MnCo2Al in Fm-3m, +1.6% biaxial strain in the (110) plane by optB88-vdW+SOC -> net spin moment 1.00 μ_B/atom; vs experiment: unstrained MnCo2Al (Fm-3m): saturation moment per atom 1.018 μB
HgCuBrI in P3m1 by PET-OMat-S (machine-learned potential) -> C44 2.22 GPa, ν<sub>H</sub> 0.406, longitudinal sound velocity v<sub>l</sub> (polycrystalline) 2.121 km/s, transverse elastic wave velocity in the polycrystal 0.844 km/s, elastic Debye temperature θ<sub>D</sub> 88.53 K
Ca<sub>3</sub>CoC<sub>4</sub> in C2/m by r2SCAN meta-GGA -> unit-cell parameter a 15.19 Å, b-axis lattice constant 3.587 Å, unit-cell edge length c 4.614 Å, density 3.088 g/cm3, ⟨d<sub>NN</sub>⟩ 1.835 Å, interaxial angle β in the conventional cell 103.6 degrees
Ca<sub>2</sub>ZnGe<sub>2</sub>O<sub>7</sub> in P-42<sub>1</sub>m by MACE-MPA-0 (machine-learned potential) -> volume per atom 14.2 Å³/atom; vs experiment: volume 13.66 Å³/atom (diffraction)